With HSE06@PBE, we obtain for cubic BAs (F-43m) a calculated bandgap energy of 1.83 eV. In experiments on it, the band gap is 1.82 eV (zincblende). With r2SCAN, we obtain for beta-brass (CuZn) (-1% biaxial strain in the (111) plane) a calculated bandgap energy of 0.00 eV. In experiments on unstrained CuZn (Pm-3m), the band gap is 0 eV (metallic, no gap). With GW (G₀W₀@PBE), we obtain for half-Heusler ScNiSb a calculated bandgap energy of 0.66 eV. In experiments on it, the band gap is 0.38 eV (Arrhenius fit of resistivity). Calculations on sphalerite ZnTe (+3% biaxial strain in the (001) plane, other dimensions held) with GW (G₀W₀@PBE) yield a calculated bandgap energy of 1.86 eV. Experimentally, unstrained ZnTe (zinc blende, F-43m) has a band gap of 2.25 eV. With PBEsol+D3, we obtain for GaAlN2 (P4/mmm) (+2.4% biaxial strain in the (001) plane) a calculated bandgap energy of 0.91 eV. With PBEsol, we obtain for Ti2Fe (I4/mcm) (on the lattice of Zr2Fe) a calculated bandgap energy of 0.00 eV. With PBE0@PBE, we obtain for Ga3P2Sb (I-4m2) a calculated bandgap energy of 1.92 eV. Experiment gives Ga3P2Sb (alloy, F-43m) a band gap of 1.7 eV (film, spectroscopic ellipsometry). Calculations on Al3AsSb2 (P3m1) (+1.5% uniaxial strain along [0001]) with LAK yield a calculated bandgap energy of 0.90 eV. Calculations on B1 AgBr with PBE+D3(BJ) yield a calculated bandgap energy of 0.95 eV. As measured, AgBr (Fm-3m) has a band gap of 2.5 eV (powder, UV-vis diffuse reflectance). With AM05, we obtain for B1 YN (remark: doubtful: the gap is so narrow that the bands may be crossed or inverted) a calculated bandgap energy of 0.05 eV. Measurements on it find a band gap of 1.5 eV. With HSEsol, we obtain for MgHgO2 (P-4m2) a calculated bandgap energy of 1.14 eV. With PBEsol, we obtain for Sc3InN (Pm-3m) (on the lattice of La3InN) a calculated bandgap energy of 0.00 eV.